Calculated properties

KTlO (C2/m), -1.2% uniaxial strain along [010]
functional: DFT-PBEsol
volume: 22.8 Å³/atom
experiment: unstrained KTlO (C2/m): volume 23.41 Å³/atom (diffraction)

Ta5Fe (Cmmm)
functional: MACE-MPA-0 (machine-learned potential)
bulk modulus K: 221 GPa

RuNiCu (Imm2), +1.6% uniaxial strain along [010]
functional: DFT-r2SCAN
largest Cu–ligand distance in the first coordination shell: 2.598 Å
average strain perpendicular to the loading direction: -0.620 %

NbCo2NiSi5 (P3m1), +1.5% uniaxial strain along [1-100]
functional: GFN1-xTB (tight binding)
energy relative to the unstrained structure: 0.971 meV/atom
uniaxial stress (+ tensile, − compressive): 1.538 GPa

Sr2Zn3Al5 (P-4m2), +3% biaxial strain in the (110) plane, other dimensions held
functional: DFT-PBEsol
remark: doubtful
DOS near EF (about ±0.2 eV): 0.372 states/eV per atom

ordered Sr0.5Ca0.5PbS2 (Imma)
functional: DFT-r2SCAN
volume: 26.2 Å³/atom

HfZr2NbO8 (I4/mmm)
functional: DFT-PBEsol
volume: 10.6 Å³/atom

ordered Cs0.5Rb0.5BrI2 (R-3m)
functional: DFT-HSE06
calculated bandgap energy: 2.56 eV

GaLuO3 (Cmcm)
functional: DFT-PBEsol
formation energy per atom: -2.76 eV per atom

Al5P2As2Sb (C2), on the lattice of Ga5P2As2Sb
functional: DFT-r2SCAN
ΘD (elastic): 423.6 K

Pb2SnCdTe4 (C2/m)
functional: SOGGA
remark: doubtful: it includes the strain energy of another functional's geometry
formation energy per atom: -0.30 eV per atom

ordered NaSn1.5Ge0.5Te3 (C2/m)
functional: SOGGA
DOS near EF (about ±0.4 eV): 0.401 states/eV per atom